A15 Nb3Sn [Pm-3n] by HSE06+D3 => lattice constant a 5.197 Å [measured: a = 5.289 Å (A15, stoichiometric composition)]
Tl2TeI6 [P2_1/c, no. 14] by HSE06+D3 => lattice constant a 7.622 Å, lattice constant b 8.104 Å, lattice constant c 13.425 Å, cell angle β 123.77 degrees [measured: a = 7.765, b = 8.174, c = 13.756 Å (X-ray powder diffraction, on the paper's own axes)]
chalcopyrite zinc tin diphosphide [I-42d, no. 122] by SCAN => lattice constant a 5.636 Å, lattice constant c 11.296 Å [measured: a = 5.65, c = 11.3 Å (chalcopyrite, 298 K)]
Cs2SnP2Se6 [P21/c] by BLYP => lattice constant a 10.873 Å, lattice constant b 13.968 Å, lattice constant c 11.948 Å, cell angle β 94.30 degrees
BaCuB2O5 [C2, no. 5] by B3LYP => lattice constant a 6.513 Å, lattice constant b 9.264 Å, lattice constant c 4.128 Å, cell angle β 96.38 degrees [measured: a = 6.485, b = 9.165, c = 3.971 Å (on the paper's own axes)]
sillenite bismuth silicon oxide by r2SCANh => lattice constant a 10.127 Å [measured: a = 10.104 Å (cubic, 296 K)]
wurtz-stannite Li2CdGeS4 by RPBE => lattice constant a 7.943 Å, lattice constant b 7.026 Å, lattice constant c 6.548 Å [measured: a = 7.737, b = 6.85, c = 6.369 Å (single crystal, 295 K, single-crystal X-ray diffraction, on the paper's own axes)]
bixbyite lutetium sesquioxide by vdW-DF-cx => lattice constant a 10.326 Å [measured: a = 10.39 Å (D5_3 (bixbyite type), diffraction)]
CoP3 [Im-3] by rVV10 => lattice constant a 7.806 Å [measured: a = 7.707 Å (skutterudite, 298 K)]
TiAu2 [I4/mmm, no. 139] by vdW-DF-cx => lattice constant a 3.417 Å, lattice constant c 8.491 Å [measured: a = 3.419 Å]
cubic Laves phase LaAl2 [Fd-3m] by PBE => lattice constant a 8.149 Å [measured: a = 8.18 Å (C15 (Cu2Mg type), diffraction)]
HgCl2 (corrosive sublimate) [Pnma, no. 62] by rVV10 => lattice constant a 12.670 Å, lattice constant b 5.956 Å, lattice constant c 4.299 Å [measured: a = 12.776, b = 5.986, c = 4.333 Å (on the paper's own axes)]
Cs2CO3 [P21/c] by optB88-vdW => lattice constant a 6.151 Å, lattice constant b 10.355 Å, lattice constant c 7.880 Å, cell angle β 97.77 degrees
CsCl-type TmCd [Pm-3m, no. 221] by PBE+D3 => lattice constant a 3.646 Å [measured: a = 3.66 Å]
Pb4(BO3)2(SO4) [P2_1/c, no. 14] by r2SCAN+D3 => lattice constant a 6.942 Å, lattice constant b 15.819 Å, lattice constant c 9.533 Å, cell angle β 109.93 degrees
cubic potassium metaniobate by r2SCAN0 => lattice constant a 3.966 Å [measured: a = 4.02 Å (E2_1 (perovskite type))]
witherite (BaCO3) [Pnma] by r2SCANh => lattice constant a 6.404 Å, lattice constant b 5.321 Å, lattice constant c 8.927 Å [measured: a = 6.434, b = 5.316, c = 8.906 Å (diffraction, on the paper's own axes)]
La5Ge3 [P6_3/mcm, no. 193] by vdW-DF2 => lattice constant a 9.219 Å, lattice constant c 7.183 Å [measured: a = 8.941, c = 6.878 Å]
Tl2Hg3Te4 [C2/c] by HSEsol => lattice constant a 12.714 Å, lattice constant b 7.351 Å, lattice constant c 13.800 Å, cell angle β 117.51 degrees
α-ThSi2-type lanthanum disilicide [I4_1/amd, no. 141] by B3LYP => lattice constant a 4.484 Å, lattice constant c 13.577 Å [measured: a = 4.281, c = 13.75 Å (diffraction)]
α-MoSi2 [I4/mmm] by PBEsol => lattice constant a 3.192 Å, lattice constant c 7.823 Å [measured: a = 3.2, c = 7.861 Å (tetragonal CaC2 type)]
orthorhombic strontium bismuth niobium oxide by r2SCAN => lattice constant a 24.984 Å, lattice constant c 5.590 Å [measured: a = 25, b = 5.506, c = 5.506 Å (diffraction, on the paper's own axes)]
UB2 [P6/mmm] by revPBE+D3 => lattice constant a 3.031 Å, lattice constant c 3.977 Å [measured: a = 3.14, c = 4 Å (AlB2 type)]
CrCl2 (chromium dichloride) [Pnnm, no. 58] by r2SCAN+rVV10 => lattice constant a 5.889 Å, lattice constant b 6.554 Å, lattice constant c 3.438 Å [measured: a = 6.624, b = 5.974, c = 3.488 Å (X-ray powder diffraction, on the paper's own axes)]
Re2Al [I4/mmm] by vdW-DF3-opt2 => lattice constant a 2.984 Å, lattice constant c 9.614 Å [measured: a = 2.98, c = 9.58 Å (powder)]
VOCl (vanadium oxymonochloride) [Pmmn, no. 59] by r2SCAN+U+rVV10 => lattice constant a 3.310 Å, lattice constant b 3.753 Å, lattice constant c 7.917 Å [measured: a = 3.295 Å (powder X-ray Rietveld refinement, on the paper's own axes)]
rock salt cerium monosulfide by BLYP => lattice constant a 5.858 Å [measured: a = 5.763 Å (NaCl type)]
tetragonal LaOCl [P4/nmm] by PBEsol => lattice constant a 4.070 Å, lattice constant c 6.850 Å [measured: a = 4.119, c = 6.883 Å]
L12 Pd3Sn [Pm-3m, no. 221] by r2SCAN+D3 => lattice constant a 3.978 Å [measured: a = 3.976 Å (L1_2)]
SrFe2As2 (strontium iron arsenide) [I4/mmm, no. 139] by revPBE => lattice constant a 3.989 Å, lattice constant c 12.345 Å [measured: a = 3.928, c = 12.392 Å (tetragonal ThCr2Si2-type (122), powder X-ray diffraction)]
Ni2Mo3O8 [P63mc] by AM05 => lattice constant a 5.721 Å, lattice constant c 9.712 Å [measured: a = 5.757, c = 9.88 Å (300 K, powder diffraction)]
sulvanite Cu3VS4 [P-43m] by HSE06 => lattice constant a 5.458 Å [measured: a = 5.37 Å (cubic, primitive cell)]